| Formula | Symmetry | System | Method | Remark | Cell volume per atom [Å3/atom] | experimental value |
|---|---|---|---|---|---|---|
| LiNaCsF3 | I4mm | - | GGA-PBEsol | - | 15.4 | - |
| ullmannite-type BiIrS | - | - | GGA-PBEsol | - | 19.2 | - |
| Al2CuNi | P3m1 | - | HSE | - | 13.4 | - |
| MoS2 (molybdenum disulfide) | P-6m2 | - | r2SCAN+rVV10 | - | 19.8 | MoS2 (R3m): volume 17.68 Å³/atom (diffraction) |
| GaCd2AgTe4 | I-42m | - | r²SCAN | - | 32.9 | - |
| OsB (osmium monoboride) | I41md | - | r2SCAN+D3(BJ)-ATM | - | 10.3 | - |
| ZnCdMgO3 | P3m1 | under uniaxial strain of +0.75% in the [1-100] direction | r²SCAN | - | 13.3 | - |
| Li2TiO3 | Cmmm | - | optB86b-vdW | - | 9.3 | Li2TiO3 (C2/c): volume 8.86 Å³/atom (diffraction) |
| ordered In0.5Ga0.5Se | Cm | - | PET-OMAD-S+D3(BJ) (machine-learned potential) | doubtful: it relaxed to a cell whose proportions differ from the given one's by over 8% | 23.7 | - |
| MgV2O6 | C2/m | - | r²SCAN | - | 13.0 | volume 11.28 Å³/atom (diffraction) |
| roquesite (copper indium sulfide) | - | biaxially strained by -3% in the (100) plane | AM05 | - | 20.7 | unstrained CuInS2 (I-42d): volume 21.22 Å³/atom (diffraction) |
| W3N | P6322 | - | BEEF-vdW | - | 13.5 | - |
| RbTaF6 (rubidium hexafluorotantalate) | Fm-3m | - | r²SCAN | - | 26.3 | - |
| ordered In0.25Ga0.5Al0.25P | P-42m | - | r²SCAN | - | 21.6 | - |
| AlBN2 | R3m | at 1.5 GPa | r²SCAN | - | 8.2 | - |
| MgCdSe2 | Cm | at 1 GPa | GGA-PBEsol | - | 26.6 | - |
| HfSSe | P3m1 | - | rVV10 | - | 24.2 | - |
| HfMoSi2C4 | P3m1 | -1% biaxial strain in the (0001) plane | HSE03 | - | 12.1 | - |
| CoNi3Mn2 | P3m1 | - | r²SCAN | - | 11.6 | - |
| AgNaS | F-43m | - | r²SCAN | - | 20.5 | - |
| Sr3W2O9 | R-3m | - | PET-MAD-S 1.6+D3(BJ) (machine-learned potential) | - | 12.7 | - |
| InGa2AlAs4 | I-4 | - | r²SCAN | - | 24.1 | - |
| ordered In0.5Ga2.5Te2 | Cm | - | r²SCAN | - | 25.9 | - |
| WTe2 | R3m | - | DFT-LDA | - | 24.1 | - |